Ni2GeSi (Pmc21), +1% uniaxial strain along [001] / MACE-MPA-0 (machine-learned potential) / volume 12.9 Å³ per atom
MgNi3O4 (R-3m), at 3 GPa / rigid-ion Morse (force field) / volume 9.1 Å³ per atom
Zr2CSe MAX phase / SevenNet-0 (machine-learned potential) / volume 16.7 Å³ per atom
CsNaCl2 (R-3m), +3% biaxial strain in the (0001) plane / PET-OMAD-S (machine-learned potential) / volume 31.3 Å³ per atom
antimony tribromide (C2/m), -2.4% uniaxial strain along [100] / PBEsol+D3(BJ) / volume 30.9 Å³ per atom [experimental value: unstrained SbBr3 (P212121): volume = 34.39 Å³/atom (diffraction)]
CdZnO2 (P3m1), -2.25% biaxial strain in the (0001) plane / PBE / volume 14.1 Å³ per atom
C14 ZrMn2 (P63/mmc) / PET-OMat-S (machine-learned potential) / volume 14.4 Å³ per atom
L11 NiCu (R-3m), +3% uniaxial strain along [0001] / PBEsol / volume 11.0 Å³ per atom
Ti2SSe3 (P3m1) / GFN1-xTB (tight binding) (remark: doubtful: it relaxed to a cell whose proportions differ from the given one's by over 8%) / volume 18.7 Å³ per atom
Ba2Cu2PSb (P-6m2), +1% biaxial strain in the (0001) plane / PET-OMAD-S (machine-learned potential) / volume 25.7 Å³ per atom
rosiaite (lead metaantimonate) / PBE / volume 15.2 Å³ per atom [experimental value: volume = 14.54 Å³/atom (diffraction)]
TlInSSe (P4/mmm), at 2 GPa / PBEsol / volume 23.8 Å³ per atom
Mg5Cd3S8 (P-4), -0.5% uniaxial strain along [100] / WC / volume 23.7 Å³ per atom
MgCd2Zn2O5 (R3m) / PBE+D3(BJ) / volume 13.9 Å³ per atom
In2GaAlO6 (P-6m2), +2% biaxial strain in the (11-20) plane / LDA / volume 11.3 Å³ per atom
CdZn2O3 (Imm2), +1.5% biaxial strain in the (100) plane / PBE+D4 / volume 13.7 Å³ per atom
ScCdSi (P-6m2) / PET-OMat-S (machine-learned potential) / volume 19.4 Å³ per atom
LaYV8B2 (P6/mmm) / PBE / volume 15.5 Å³ per atom
trivanadium tetrasulfide (P63/m), +0.8% uniaxial strain along [11-20] / WC / volume 16.2 Å³ per atom [experimental value: unstrained V3S4 (P63/m): volume = 16.99 Å³/atom (295 K, diffraction)]
K2NiO2 (I4/mmm) / PBEsol / volume 19.4 Å³ per atom [experimental value: volume = 20.06 Å³/atom (diffraction)]
BiSbSTe2 (R3m), +2% biaxial strain in the (0001) plane / PBE+D3(BJ) / volume 29.9 Å³ per atom
Pd2Ge (P63/mmc) / LDA / volume 14.3 Å³ per atom
Pd2Ni3 (Immm), no spin / PBE / volume 12.7 Å³ per atom
kesterite Cu2ZnGeTe4, +1.6% biaxial strain in the (001) plane / r2SCAN / volume 27.6 Å³ per atom